Simulation summary

ReB2-type tungsten diboride (P6_3/mmc, hexagonal) by DFT (r2SCAN) → average volume per atom 9.5 Å3/atom [experiment: WB2 (P6/mmm): volume = 8.03 Å³/atom (diffraction)]
La3LuO6 (Ia-3, cubic) by DFT (r2SCAN) → average volume per atom 17.2 Å3/atom
BaBi3Te3IF4 (P3m1, trigonal) by r²SCAN+rVV10 → average volume per atom 25.6 Å3/atom
NiHf2O6 (P2/c, monoclinic) by r²SCAN+U → average volume per atom 10.4 Å3/atom
Al3O5H (C2/c) by DFT (r2SCAN) → average volume per atom 7.8 Å3/atom
ScPt2Ga4 (R-3m) by DFT (PBEsol) → average volume per atom 16.4 Å3/atom
NiSi5 (P-3m1, trigonal) by DFT (r2SCAN) → average volume per atom 17.2 Å3/atom
SrSnNbN3 (Pnma, orthorhombic) by DFT (r2SCAN) → average volume per atom 18.6 Å3/atom
CaY4Zn5 (P4/mmm) by DFT (r2SCAN) → average volume per atom 23.0 Å3/atom
CeNiAl4 (Cmcm) by DFT (r2SCAN) → average volume per atom 17.7 Å3/atom [experiment: volume = 18.17 Å³/atom (diffraction)]
YTa3N6 (P21/m) by DFT (r2SCAN) → average volume per atom 11.1 Å3/atom
Fe11O16 (Pm, monoclinic) by hybrid DFT (HSE06) → average volume per atom 11.0 Å3/atom
WNi3P4 (P2_1/c, monoclinic) by r²SCAN+rVV10 → average volume per atom 12.8 Å3/atom
Sc2SnO5 (P-1) by r²SCAN+rVV10 → average volume per atom 11.6 Å3/atom
diphosphorus triselenide (P2_1/c, monoclinic), without spin polarization by r²SCAN+rVV10 → average volume per atom 25.3 Å3/atom
Zr3O2 (Ama2, orthorhombic) by DFT (r2SCAN) → average volume per atom 15.2 Å3/atom